PBE+D3 predicts that CuSe3Br (Pmna) has a ΔEf of -0.1 eV/atom. PBE0 gives aragonite-type CO3Pb a ΔEf of -1.4 eV/atom. When it is measured, the formation enthalpy is -699.1 kJ/mol, or -1.449 eV/atom (orthorhombic, 298 K). r²SCAN-L gives monoclinic CuF2 a ΔEf of -1.7 eV/atom. In experiments on it, the formation enthalpy is -126.9 kcal/mol (298 K). HSEsol predicts that CsCl-type BrTl (#221) has a ΔEf of -0.9 eV/atom. In the lab, it shows a formation enthalpy of -0.893 eV/atom (298 K). r²SCAN, corrected for spin-orbit coupling gives Bi2O2Se (#139) a ΔEf of -0.9 eV/atom. As measured, it has a formation enthalpy of -438 kJ/mol (give or take 0.035, at 298 K, from decomposition pressures). r²SCAN+D4 predicts that Mn2Nb Laves phase has a ΔEf of -0.1 eV/atom. In the lab, Mn2Nb (P63/mmc) shows a formation enthalpy of -45.2 kJ/mol, or -0.156 eV per atom (at 298 K, by drop calorimetry). DFT-HSE06 predicts that A15 GaMo3 has a ΔEf of -0.2 eV/atom. Measurements on it find a formation enthalpy of -66.4 kJ/mol, or -0.172 eV/atom (powder, high-temperature direct synthesis calorimetry). SCAN gives Li2Pd3B (P4332) a ΔEf of -0.5 eV/atom. r²SCAN, corrected for spin-orbit coupling gives defect chalcopyrite HgIn2Te4 a ΔEf of -0.4 eV/atom. DFT-r2SCAN predicts that NaTl-type InLi has a ΔEf of -0.4 eV/atom. HSEsol gives NaFeO2 (Pna21) a ΔEf of -1.8 eV/atom. When it is measured, the formation enthalpy is -698.3 kJ/mol (orthorhombic, 298 K). r²SCAN0 predicts that skutterudite CoP3 has a ΔEf of -0.4 eV/atom. As measured, it has a formation enthalpy of -204.7 kJ/mol, or -0.5304 eV/atom (298 K, relative to white phosphorus).